Crystal	Space group	Case	Functional	Remark	Result	measured
orthorhombic Cd4Mg2SeTe5	Pmm2	-	LDA	-	theoretical widest gap near the Fermi level 0.978 eV; theoretical gap between filled and empty levels 0.978 eV	-
orthorhombic AlInPSb	Pmc2_1	neutral Sb on the In site (SbIn), 32 atoms per supercell	r2SCAN50	-	theoretical widest gap near the Fermi level 2.766 eV; theoretical gap between filled and empty levels 2.766 eV	-
cubic AlCoLiTa	F-43m	neutral vacancy on the Ta sublattice (VTa), 32 atoms per supercell	r2SCAN+rVV10	doubtful: the moment doesn't fit the electron count, so bands are partly filled on this k-mesh	theoretical widest gap near the Fermi level 0.811 eV; theoretical gap between filled and empty levels 0.000 eV	-
rhombohedral B2O6PbZr	R-3	Bi-for-Pb substitution (BiPb), substituted fraction x = 1/7	HSE06	-	theoretical widest gap near the Fermi level 3.666 eV; net spin moment of the cell 1 μB; largest spin moment on one atom 0.472 μB	-
α-tellurium(IV) oxide	-	Na-for-Te substitution (NaTe), 25% Na-doped	HSE06	doubtful: a missing or small moment may come from starting with too little spin, or none	theoretical widest gap near the Fermi level 1.881 eV; theoretical gap between filled and empty levels 0.000 eV	undoped TeO2 (α, P41212): optical gap 3.75 eV
monoclinic AlIn3N8Sc4	Pm	neutral Al on the In site (AlIn) (site 1 of 3), 32 atoms per supercell	PBEsol	-	theoretical widest gap near the Fermi level 1.095 eV; theoretical gap between filled and empty levels 1.095 eV	-
LiNbO3-type zinc metatitanate	-	-	SOGGA11-X	-	theoretical widest gap near the Fermi level 6.784 eV; theoretical gap between filled and empty levels 6.784 eV	ZnTiO3 (R-3): band gap 3.1 eV
trigonal LaO6PtSb	P312	-	PBE0	-	theoretical widest gap near the Fermi level 4.935 eV; theoretical gap between filled and empty levels 4.935 eV	-
alpha-strontium metatantalate	-	Ba-for-Sr substitution (BaSr), substituted fraction x = 1/4	GW (G0W0@r2SCAN)	-	theoretical widest gap near the Fermi level 4.848 eV; theoretical gap between filled and empty levels 4.848 eV	undoped SrTa2O6 (Pnma): band gap 4.4 eV (powder, diffuse-reflection absorption spectroscopy)
triclinic diindium pentatelluride (In2Te5)	P1	-	LDA	-	theoretical widest gap near the Fermi level 0.743 eV; theoretical gap between filled and empty levels 0.743 eV	-
trigonal Ca2SrTe3	P-3m1	Se-for-Te substitution (SeTe) (next to 3 Ca and 3 Sr), substituted fraction x = 1/12	HSE06	-	theoretical widest gap near the Fermi level 2.385 eV; theoretical gap between filled and empty levels 2.385 eV	-
triclinic Pb7S2Se2Te3	P-1	-	HSE06	-	theoretical widest gap near the Fermi level 0.879 eV; theoretical gap between filled and empty levels 0.879 eV	-